First-principles data

Pd2MnGa (space group Fm-3m) by DFT (r2SCAN) -> magnetization M 1.09 μB per atom
HgPbSe2 (space group C2/m) by r2SCAN-L -> calculated bandgap 0.00 eV
ordered In2SSe0.5Te1.5 (space group Imm2) by DFT (r2SCAN) -> density of states within about 0.2 eV of the Fermi energy 0.296 states/eV per atom
In4MgS3 (space group P2/c) by DFT (r2SCAN) -> average distance from the Mg site to its 6 nearest neighbors 3.052 Å
O6ScTiY2 (space group R-3) by DFT (r2SCAN) -> average volume per atom 12.3 Å3/atom
Pt8Ti (space group I4/mmm) by DFT (r2SCAN) -> formation energy from the elements -0.49 eV per atom
Ni2SnCuIn2 (space group P3m1) by DFT (r2SCAN) -> density of states within about 0.2 eV of the Fermi energy 0.541 states/eV per atom
C4H2N4S4 (space group C2/c), at 1.5 GPa by rVV10 (remark: doubtful: two programs disagree under rVV10) -> CBM effective mass 2.36 m_0
CPb3Si (space group Cm) by MS-B86bl -> density of states within about 0.2 eV of the Fermi energy 0.252 states/eV per atom
BiMoN2 (space group R-3m) by mBEEF -> average volume per atom 14.1 Å3/atom
PtSe8Sn2V (space group P-3m1) by hybrid DFT (HSE06) -> magnetization M 0.08 μB per atom
Cd3MgSe5TeZn2 (space group Cm), +1.5% [100]/[010] shear strain by DFT (PBEsol) -> mh* (harmonic average over directions) 0.216 m_0, energy difference ΔE with respect to the unstrained lattice 0.255 meV atom⁻¹, shear stress σs 0.203 GPa
W, uniaxial strain ε = -0.5% along [110] by EAM (force field) -> average volume per atom 15.4 Å3/atom; vs measured: unstrained W (Im-3m): volume 15.85 Å³/atom (diffraction)
Ag2K2Se4Ti (space group C222) by hybrid DFT (HSE06) -> lowest photon energy hν with α ≥ 10 μm⁻¹ 3.074 eV, R(589 nm) 17.61 %, refractive index at 589 nm 2.446, 589 nm extinction coefficient 0.000, refractive index at 193 nm 1.946, 193 nm extinction coefficient 1.114
antiperovskite Ba3OSn (space group Pm-3m) by DFT (r2SCAN) -> volumetric mass density 5.562 g/cm3, mean distance to the closest neighbouring atom 2.959 Å, cell parameter a 5.465 Å, average distance from the Sn site to its 12 nearest neighbors 3.864 Å; vs measured: a = 5.448 Å (diffraction)
GeS10Sb6 (space group R-3m), external pressure of 1.5 GPa by r2SCAN+rVV10 -> cell parameter a 3.852 Å, length of lattice vector c 90.91 Å, volumetric mass density 4.791 g/cm3, mean distance to the closest neighbouring atom 2.679 Å, shortest Ge–neighbor distance in the first coordination shell 2.686 Å, maximum distance from Ge to its first-shell neighbors 2.686 Å